DFT results

LaN3Tc (space group C2/c)
functional: r²SCAN
cell volume per atom: 16.1 A^3/atom

Ta2W3Os4 (space group Cmcm), no spin
functional: r²SCAN
cell volume per atom: 15.7 A^3/atom

MnO4Os (space group Cmmm)
functional: r²SCAN
cell volume per atom: 10.2 A^3/atom

Cu2S4TiTl2 (space group P42/mcm)
functional: r2SCAN+rVV10
cell volume per atom: 21.6 A^3/atom

RbLiEu2F6 (space group P4/nmm)
functional: PBE
cell volume per atom: 16.4 A^3/atom

BeF4Mg (space group Cmcm)
functional: PBE0
cell volume per atom: 10.8 A^3/atom

Bi3Rh (space group Pnma)
functional: r²SCAN
cell volume per atom: 27.7 A^3/atom

Y12Cu5Ga2 (space group Imm2)
functional: r²SCAN
cell volume per atom: 25.3 A^3/atom

Co2Ni3Se7Zn2 (space group C2)
functional: r²SCAN
cell volume per atom: 21.0 A^3/atom

Lu2O6Te (space group P2/c)
functional: r²SCAN
cell volume per atom: 12.1 A^3/atom

Th2ZrPt3Sn3 (space group Cm)
functional: r²SCAN
cell volume per atom: 24.7 A^3/atom

Bi2ClLaO4 (space group P4/mmm)
functional: HSE06+D3
cell volume per atom: 17.0 A^3/atom

Al2Pt3Ti3 (space group R-3m)
functional: r²SCAN
cell volume per atom: 15.6 A^3/atom

LiFeSi2O6 (space group P21)
functional: r2SCAN+U
cell volume per atom: 26.3 A^3/atom
observed: LiFeSi2O6 (C2/c): volume = 10.42 Å³/atom (diffraction)

MoCr2Si6 (space group I4/mmm), no spin
functional: PBE
cell volume per atom: 12.5 A^3/atom

S3SnTl2 (space group Cmcm)
functional: r²SCAN
cell volume per atom: 28.3 A^3/atom
observed: S3SnTl2 (C2/m): volume = 27.15 Å³/atom (diffraction)